DFT results

ε-InSe in P-6m2, sheet, 2 layers / HSE06@PBE / calculated E_gap: 1.61 eV; vs lab value: InSe (P-6m2): optical gap = 1.9 eV (film, 2 layers, 300 K, photoluminescence)
Co4NbTi in F-43m, neutral antisite Co on the Ti sublattice, 24-atom host supercell, chemical potentials taken from the elemental phases / DFT-LDA / E_form: 0.97 eV
CuPt-ordered In0.5Ga0.5Sb / PET-OMat-S+D3(BJ) (machine-learned potential) / ΔE_f: -0.04 eV atom⁻¹
BiAgS in Pnma / PET-MAD-S 1.6 (machine-learned potential) / ΔE_f: -0.13 eV atom⁻¹
In2LuGaO6 in R3 / MACE-MPA-0+D3(BJ) (machine-learned potential) / volume per atom: 12.2 Å3/atom
SnGeSiN4 in Cm, Sb substituting for Sn, 1 in 4 / DFT (PBEsol) / cell length a: 10.18 angstrom / lattice constant b: 5.994 angstrom / length of lattice vector c: 5.884 angstrom / mean distance between the dopant and its 6 nearest neighbours: 2.089 angstrom / volumetric strain based on volume per atom: 0.709 %
HfTiNi2Sn2 in Pmn21, (110) surface, 11.5 Å film / r2SCAN meta-GGA / EA: 4.07 eV
Al2CS in R3m / DFT (PBE) / calculated E_gap: 0.92 eV
TaNbN2 in Pm / DFT (PBE) / DOS within ~0.4 eV of E_F: 0.090 states/eV per atom
ordered Sn0.25Si0.25Ge0.5 in R3m / DFT-LDA (remark: doubtful: it includes the strain energy of another functional's geometry) / ΔE_f: 0.08 eV atom⁻¹
ordered Ga0.5Al0.5As0.5P0.5 in I212121 / DFT (PBE) / bulk modulus K: 72 GPa
WTe2, Te-site As in a sheet, 1 out of 24 / DFT (PBEsol) / calculated maximum gap around the Fermi energy: 1.158 eV / calculated E_LUMO − E_HOMO: 0.000 eV
ordered NiGe0.5Si0.5, (001) film, thickness ≈ 12 Å, indices referred to the ordered cell, Ti substituted for the outermost Ge / WC / DOS within ~0.2 eV of E_F: 0.659 states/eV per atom
L10 PtNi(110), 9.5 Å thin film / vdW-DF-cx / surface energy σ: 2.79 J m⁻²
Hf2ZrCN in R3m, (11-20) surface, 9.7 Å film / r2SCAN meta-GGA / workfunction: 3.45 eV
rocksalt LuS(110), 11.3 Å thin film / DFT (PBEsol) / calculated E_gap: 0.00 eV
FeB-type TiSi(001) in Pnma, 9.9 Å thin film / DFT (PBE) (remark: doubtful: it includes the strain energy of another functional's geometry) / surface energy σ: 2.40 J m⁻²
In3Ag7Au2 in Amm2 / DFT (PBEsol) / ΔE_f: 0.00 eV atom⁻¹
Ag6Au in R-3 / DFT (PBEsol) / ΔE_f: -0.03 eV atom⁻¹
Sc2O3(0001) in R-3c, 4.8 Å thin film / DFT (PBEsol) (remark: doubtful: it includes the strain energy of another functional's geometry) / surface energy σ: 1.53 J m⁻²
ilmenite-type MgGeO3 / r2SCAN meta-GGA / calculated E_gap: 4.63 eV; vs lab value: MgGeO3 (Pbca): optical gap = 5.68 eV (polycrystal, 295 K, diffuse reflectance)
ordered Mg0.6Zn0.4O(100) in C2/m, 13.0 Å thin film / rigid-ion Morse (force field) / surface energy σ: 2.77 J m⁻²
ordered PtS0.25Se1.75, Pt-site Sb (site 1 of 3) in a sheet, 1 out of 8 / DFT (PBE) / substitution energy: 0.96 eV
ordered Hf0.25Zr0.25Ti0.5O2 in I-4 / MACE-MPA-0+D3(BJ) (machine-learned potential) / ΔE_f: -3.44 eV atom⁻¹